Simulation summary

According to MACE-MPA-0 (machine-learned potential), V5Mn5Si6 in P31m (remark: not the ground state) has a formation energy of -0.48 eV/atom. At the rVV10 level, SnPtSe4 in P-3m1 (-0.5% biaxial strain in the (0001) plane) shows a volume of 24.2 Å³/atom. According to RPBE, hexagonal Cu10ScSr in #191 has a volume of 15.8 Å³/atom. At the DFT-PBE level, monoclinic ordered Sn0.5Ge0.5O2 in #13 (biaxially strained by -1% in the (001) plane) shows a computed smallest direct gap of 1.333 eV. According to DFT-PBEsol, tetragonal ordered In0.5Al0.5N in #122 has a computed band gap of 1.38 eV. In experiments on In0.5Al0.5N (alloy, wurtzite, P63mc), the optical gap is 2.56 eV (film, sputtered on sapphire, degenerate n-type 10^20-10^21 cm-3, Burstein-Moss shifted). According to PET-OMat-S (machine-learned potential), GaAlNP in R3m has a formation energy of -0.50 eV/atom. At the PET-OMAD-S (machine-learned potential) level, Ta2NbW3 in Cmmm (-2% biaxial strain in the (001) plane) shows a volume of 16.2 Å³/atom. At the DFT-PBE level, cubic AlMn in #221 shows a net magnetic moment of 0.93 μB/atom. According to PBE+D3(BJ), hexagonal MoTaS4 in #187 (external pressure of 6 GPa) has a computed band gap of 0.00 eV. According to WC, Ni7AuIn4 in P2/m (+4.5% shear strain between [100] and [010]) has a computed band gap of 0.00 eV. At the DFT (r2SCAN) level, tetragonal Ni2Li3O2F3 in #139 shows a net magnetic moment of 0.00 μB/atom. At the PBE+D3 level, trigonal HgTe in #154 (biaxially strained by +2.25% in the (0001) plane) shows a volume of 31.1 Å³/atom. When unstrained HgTe (F-43m) is measured, the volume is 33.70 Å³/atom (diffraction). According to DFT-PBE, tetragonal GaYO3 in #140 (remark: doubtful) has a hole mass (harmonic mean over directions) of 0.890 m_e. According to PBE+D3(BJ), tetragonal Mg2RbAsSe in #119 has a volume of 31.6 Å³/atom. According to PBE0@PBE, cubic ordered Mg2Sn0.5Si0.5O4 in #216 has a computed smallest direct gap of 5.486 eV. According to DFT-PBEsol, trigonal YAlO3 in #156 has a bulk modulus of 102 GPa. Measurements on YAlO3 (GdFeO3-type perovskite, Pnma) find a bulk modulus of 192 GPa (isothermal, from high-pressure compression). According to DFT-PBE, NiHI in P63/mmc (on the lattice of VHI) has a net magnetic moment of 0.00 μB/atom. According to GW (G0W0 from PBE), 3R-MoSSe in #160 (under uniaxial strain of +3% in the [11-20] direction) has a computed smallest direct gap of 1.991 eV. At the optB88-vdW level, tetragonal SnPb in #123 shows a volume of 33.4 Å³/atom. At the DFT-PBEsol level, rhombohedral FeRuAl2O6 in #146 (biaxially strained by +1.5% in the (0001) plane) (remark: doubtful) shows a net magnetic moment of 0.33 μB/atom. According to MACE-MPA-0 (machine-learned potential), tetragonal NbCoBa2O6 in #123 has a volume of 13.9 Å³/atom. At the DFT-PBEsol level, fcc Ni shows a net magnetic moment of 0.64 μB/atom. Experimentally, it has a saturation moment per atom of 0.606 μB (extrapolated to 0 K). At the DFT (LDA) level, hexagonal VTl2CS in #187 (ferromagnetic (0001) planes stacked antiferromagnetically) (remark: doubtful) shows a density of states within about 0.4 eV of the Fermi level of 0.586 states/eV per atom and a largest spin moment on one atom of 0.000 μB. At the HSE06@PBE level, monoclinic ordered Ge0.75Si0.25O2 in #3 shows a computed band gap of 3.84 eV.